Computed values

HSE06 hybrid DFT predicts that SiSn [P3m1] has a calculated smallest direct gap of 0.917 eV.

HISS+SOC predicts that Na3H2At [I4/mmm] (-1% equibiaxial strain in (001)) has a calculated smallest direct gap of 4.416 eV.

DD-RSH-CAM gives Fr2AgAsCl6 [Fm-3m] (+2.4% biaxial (001) strain at constant perpendicular cell length) a calculated smallest direct gap of 4.010 eV.

HSE06+D3 gives H [Pa-3] (at 3 GPa) a calculated smallest direct gap of 11.33 eV. In experiments on H2 (solid, P63/mmc) at ambient pressure, the band gap is 15.0 eV (solid molecular hydrogen).

TM predicts that R-Nb2O5 (+1% [010] uniaxial strain) has a calculated smallest direct gap of 3.058 eV. Experimentally, unstrained Nb2O5 (orthorhombic, Pbam) has a band gap of 3.5 eV.

DD-r²SCANH gives Sc2Si2O7 [P21/c] a calculated smallest direct gap of 8.546 eV.

rVV10 predicts that Hf3Pt2SSe9 [P3m1] (+1% [1-100] uniaxial strain) (remark: doubtful: the gap is so narrow that the bands may be crossed or inverted) has a calculated smallest direct gap of 0.775 eV.

HSE12s predicts that K2NaLiSSe [Pmm2] (-1% equibiaxial strain in (100)) has a calculated smallest direct gap of 3.538 eV.

TASK gives rock salt MgSe (+3.6% strain along the [001] axis, no transverse cell relaxation) a calculated smallest direct gap of 4.768 eV. When unstrained MgSe (zinc blende, F-43m) is measured, the band gap is 4.05 eV (300 K).

vdW-DF-cx predicts that AlBAs2 [R3m] has a calculated smallest direct gap of 0.506 eV.

SCAN+rVV10 predicts that Ga3AlSbAs3 [Amm2] has a calculated smallest direct gap of 0.424 eV.

HSE06 hybrid DFT gives LaAuSe2 [C2/m] (on the lattice of LaAuS2) a calculated smallest direct gap of 2.037 eV.

B3LYP predicts that HgCd3S3Se [R3m] has a calculated smallest direct gap of 1.308 eV, a shear modulus (Hill average) of 18.37 GPa, a Young's modulus (Hill average) of 49.14 GPa, an elastic constant C11 of 80.41 GPa, an elastic constant C12 of 37.92 GPa and an elastic constant C13 of 32.72 GPa.

DFT-LDA predicts that ZrSiO4 [I-4m2] has a calculated smallest direct gap of 4.802 eV.

DD-r²SCANH predicts that LiCd2AlSe4 [I-4] (at 2 GPa) has a calculated smallest direct gap of 3.365 eV.

r2SCAN meta-GGA gives BN [F-43m] ([110]–[001] shear strain: +4.5%) a calculated smallest direct gap of 8.616 eV. Experiment gives BN (hexagonal layered, P63/mmc) a smallest direct gap of 6.36 eV (film, 300 K, photocurrent excitation spectroscopy).

r²SCAN0 gives Pb7S2Se2Te3 [C2/m] a calculated smallest direct gap of 1.595 eV.

r2SCAN meta-GGA predicts that Cu2CdSiS3Se [Cm] has a calculated smallest direct gap of 1.243 eV.

AK13 predicts that SrHgF4 [P4/mmm] has a calculated smallest direct gap of 3.616 eV.

optB88-vdW gives SrCaTe2 [R3m] a calculated smallest direct gap of 2.406 eV.

BLYP gives MgZn4S3Te2 [Imm2] (+2% uniaxial strain along [100], other dimensions held) a calculated smallest direct gap of 1.161 eV.

HSE06 hybrid DFT gives hexagonal perovskite Ba5Ta4O15 (+2% equibiaxial strain in (0001)) a calculated smallest direct gap of 4.426 eV.

DSH predicts that ScGaAlN3 [P3m1] (-1.5% equibiaxial strain in (0001)) has a calculated smallest direct gap of 3.440 eV.

HSE06 hybrid DFT predicts that MgAl2Se4 [I-42m] (+3% equibiaxial strain in (001)) has a calculated smallest direct gap of 2.943 eV, an energy relative to the unstrained cell of 10.97 meV/atom and a mean in-plane stress, positive in tension of 2.217 GPa.

HSE06 hybrid DFT predicts that Sr4GeS5 [I4] (at 1 GPa) has a calculated smallest direct gap of 3.475 eV.

DFT (PBEsol) gives Sn4Pb2SeTe5 [P3m1] (remark: doubtful: the gap is so narrow that the bands may be crossed or inverted) a calculated smallest direct gap of 0.051 eV.

r²SCANh gives MgPb3Sn2Te6 [P3m1] a calculated smallest direct gap of 0.980 eV.

HISS gives BeHg3S4 [I-42m] (+0.5% equibiaxial strain in (001)) a calculated smallest direct gap of 1.861 eV, an energy relative to the unstrained cell of 0.266 meV/atom and a mean in-plane stress, positive in tension of 0.388 GPa.

DD-r²SCANH predicts that Ba2SeH2 [P-3m1] has a calculated smallest direct gap of 4.168 eV.

r²SCAN0 predicts that BeZnTe2 [R3m] (+2.4% biaxial (0001) strain at constant perpendicular cell length) has a calculated smallest direct gap of 3.735 eV.

DFT (PBEsol) predicts that SnSi2Ge2 [Cm] has a calculated smallest direct gap of 0.417 eV.

HSE06 hybrid DFT predicts that Ga4PAs2Sb [R3m] has a calculated smallest direct gap of 0.448 eV.